First-principles data

formula; space group; case; measured; theory; remark; result
CaMg14Hf; P-6m2; neutral Mg vacancy (next to 2 Hf and 10 Mg), 32-atom cell; -; BLYP; -; density of states within about 0.4 eV of the Fermi level 0.584 states/eV per atom
Al2Ag2La(100) surface; P4/nmm; t_film = 13.2 Å; -; PET-MAD-S 1.6 (machine-learned potential); -; surface energy 1.2 J/m2
W (tungsten); Im-3m; substitutional Pb, 1 out of 54; -; PBEsol; doubtful; density of states within about 0.4 eV of the Fermi level 0.534 states/eV per atom
ScSe5; Cmcm; sheet, 1 layer; -; r2SCAN+D3(BJ); doubtful; density of states within about 0.2 eV of the Fermi level 0.308 states/eV per atom
cubic perovskite lead metagermanate; -; -; PbGeO3 (R-3): volume 17.08 Å³/atom (293 K, diffraction); vdW-DF3-opt2; -; volume 12 Å³/atom
BaSrMg4; F-43m; -; -; r2SCAN; -; lattice constant a 9.233 Å
Pt5Fe(110) surface; P4/mmm; t_film = 7.7 Å; -; HSE06; -; work function 5.3 eV
Mn2Cl2BrI; Cm; neutral Br-on-I antisite, 24-atom supercell; -; r2SCAN+rVV10; -; "mean outward shift of the defect site's first shell of neighbours -0.021 Å; largest shift of a host atom 0.024 Å"